DFT results

When monoclinic Ga₃Al₂N₄Sb (No. 8) is calculated with v2-sregTM, the electronic density of states near the Fermi level (within about 0.2 eV) is 0.166 states/eV per atom. Measurements on unstrained CaAg2Ge2 (I4/mmm) find a volume of 20.49 Å³/atom (diffraction). When tetragonal CaAg₂Ge₂ (No. 139) (+3% isotropic strain within the (001) plane) is calculated with PET-OMAD-S (machine-learned potential), the cell volume per atom is 20.4 Å³/atom. When tetragonal Mg₂RuCu (No. 123) (+3% isotropic strain within the (110) plane) is calculated with optB88-vdW, the cell volume per atom is 16.0 Å³/atom. When CuGaTe2 (I-42d) is measured, the formation enthalpy is -168.2 kJ/mol. We ran PET-OMAD-S+D3(BJ) (machine-learned potential) on chalcopyrite CuGaTe2 (I-42d) and found that its E_form is -0.14 eV per atom.